Formula, Symmetry, expt., Method, Result
InAgSTe, "I212121, no. 24", -, HSE06, density 5.439 g/cm³; mean distance to the nearest neighbour 2.605 Å; lattice constant a 6.117 Å; lattice constant b 6.336 Å; lattice constant c 12.05 Å; mean distance from S to its 4 nearest neighbours 2.566 Å
WLaMgCaO6, "Cm, no. 8", -, r2SCAN, density 5.971 g/cm³; mean distance to the nearest neighbour 2.040 Å; lattice constant a 9.721 Å; lattice constant b 5.934 Å; lattice constant c 5.506 Å; β of the conventional cell 122.2 °
Ag2BaS2, "I41/amd, no. 141", -, HSE06, density 5.105 g/cm³; mean distance to the nearest neighbour 2.529 Å; lattice constant a 6.456 Å; lattice constant c 13.03 Å; mean distance from the Ba site to its 6 nearest neighbours 3.200 Å
TlBaLiSb2, "I-4m2, no. 119", -, r2SCAN, density 6.317 g/cm³; mean distance to the nearest neighbour 3.152 Å; lattice constant a 4.696 Å; mean distance from the Tl site to its 8 nearest neighbours 3.167 Å
Mg2SrK2S4, "C2/m, no. 12", -, HSE06, density 2.313 g/cm³; mean distance to the nearest neighbour 2.674 Å; lattice constant a 16.13 Å; lattice constant b 4.161 Å; lattice constant c 7.950 Å; β of the conventional cell 112.8 °
PdScSi, "Pnma, no. 62", "a = 6.558, b = 4.07, c = 7.416 Å (orthorhombic TiNiSi type, 300 K, powder X-ray diffraction, on the paper's own axes)", PBEsol, density 6.161 g/cm³; mean distance to the nearest neighbour 2.569 Å; lattice constant a 6.512 Å; lattice constant b 3.974 Å; lattice constant c 7.477 Å; mean distance from the Sc site to its 15 nearest neighbours 3.043 Å
Al2CuKSe4, "I-4, no. 82", -, HSE06, density 3.816 g/cm³; mean distance to the nearest neighbour 2.500 Å; lattice constant a 6.412 Å; lattice constant c 10.00 Å; mean distance from the K site to its 4 nearest neighbours 3.038 Å
C3BrN, "P21/m, no. 11", -, HSE06+D3, density 2.116 g/cm³; mean distance to the nearest neighbour 1.300 Å; lattice constant a 5.298 Å; lattice constant b 6.494 Å; lattice constant c 5.954 Å; β of the conventional cell 95.28 °
Nb2MoTaTi2C6, "C2, no. 5", -, r2SCAN, density 8.155 g/cm³; mean distance to the nearest neighbour 2.184 Å; lattice constant a 5.395 Å; lattice constant b 9.353 Å; lattice constant c 5.396 Å; β of the conventional cell 109.4 °
CaSeO4, Pmn21, "CaSeO4 (tetragonal, I41/a): density = 3.93 g/cm³", r2SCAN, density 3.571 g/cm³; mean distance to the nearest neighbour 1.749 Å; lattice constant a 6.928 Å; lattice constant b 4.977 Å; lattice constant c 4.938 Å; mean distance from the Ca site to its 6 nearest neighbours 2.420 Å
SnZnAg2, "I-4m2, no. 119", -, r2SCAN, density 8.967 g/cm³; mean distance to the nearest neighbour 2.959 Å; lattice constant a 4.185 Å; lattice constant c 8.454 Å; mean distance from the Sn site to its 12 nearest neighbours 2.969 Å
Sn2Ge3Se6, "C2, no. 5", -, r2SCAN, density 5.507 g/cm³; mean distance to the nearest neighbour 2.656 Å; lattice constant a 6.919 Å; lattice constant b 12.11 Å; lattice constant c 7.054 Å; β of the conventional cell 108.5 °
KSePTe, "Cc, no. 9", -, PBEsol, density 3.214 g/cm³; mean distance to the nearest neighbour 2.611 Å; lattice constant a 12.26 Å; lattice constant b 7.078 Å; lattice constant c 6.597 Å; β of the conventional cell 93.15 °
GaScSe2O6F2, "Pm, no. 6", -, r2SCAN, density 4.177 g/cm³; mean distance to the nearest neighbour 1.792 Å; lattice constant a 3.991 Å; lattice constant b 6.477 Å; lattice constant c 6.256 Å; β of the conventional cell 91.80 °
Au5ScSi, "P4/mmm, no. 123", -, r2SCAN, density 13.89 g/cm³; mean distance to the nearest neighbour 2.685 Å; lattice constant a 4.270 Å; lattice constant c 6.935 Å; mean distance from the Au site to its first shell of neighbours 2.810 Å
Cd4SeTe3, "P4/mmm, no. 123", -, r2SCAN, density 7.024 g/cm³; mean distance to the nearest neighbour 2.916 Å; lattice constant a 4.232 Å; lattice constant c 12.03 Å; mean distance from the Cd site to its 6 nearest neighbours 2.998 Å